First-principles data

- BaCaTi2O6 in I4mm: rigid-ion Morse (force field) (remark: doubtful: it relaxed to a cell whose proportions differ from the given one's by over 8%; without LO-TO splitting) ω_max(Γ) 848 cm-1
- VFeNiSi in I-4m2, #119: PW91 net spin moment 0.00 μB/atom
- YScAl2O6 in P-3m1, +2.4% biaxial strain in the (10-10) plane, other dimensions held: CHGNet 0.3.0 (machine-learned potential) E_strained − E_unstrained 14.95 meV/atom, mean in-plane normal stress in the tension-positive convention 8.611 GPa
- lead sulphide in Cmcm, #63: rev-vdW-DF2 cell volume per atom 26.0 Å3/atom; vs expt.: PbS (Fm-3m): volume = 25.91 Å³/atom (150 K, diffraction)
- ordered MoS0.25Se1.75 in P3m1, #156: DFT-LDA orientationally averaged effective hole mass (harmonic average) 1.042 mₑ
- RhAgSi2 in Pmn21, at 6 GPa: GGA-PBEsol cell volume per atom 14.3 Å3/atom
- titania-B, (001)-plane biaxial strain: +1.6%: Buckingham (force field) E_strained − E_unstrained 6.928 meV/atom, mean in-plane normal stress in the tension-positive convention 5.612 GPa
- InGa2Sb2As in P3m1, #156, at 6 GPa: DFT-LDA (remark: doubtful: the gap is so narrow that the bands may be inverted) orientationally averaged effective hole mass (harmonic average) 0.066 mₑ
- Sc2YN3 in C2/m, #12: PET-OMat-S (machine-learned potential) lowest zone-center optical phonon frequency (negative if imaginary) 144.7 cm-1
- RhNi2 in P-3m1, #164: PET-OMat-S (machine-learned potential) lowest zone-center optical phonon frequency (negative if imaginary) 113.7 cm-1
- TiTa8AlC6 in P-6m2, #187, uniaxial strain ∥ [11-20]: -1%: GGA-PBE (remark: doubtful: the cells may differ in a second way, such as a distortion that only some of them made, so their differences needn't come from the stated change) avg. NN distance rNN 2.282 Å, d_min(Ti–first shell) 2.958 Å
- A-type yttrium(III) oxide: GGA-PBE second-order elastic constant C33 171.2 GPa, second-order elastic constant C44 77.21 GPa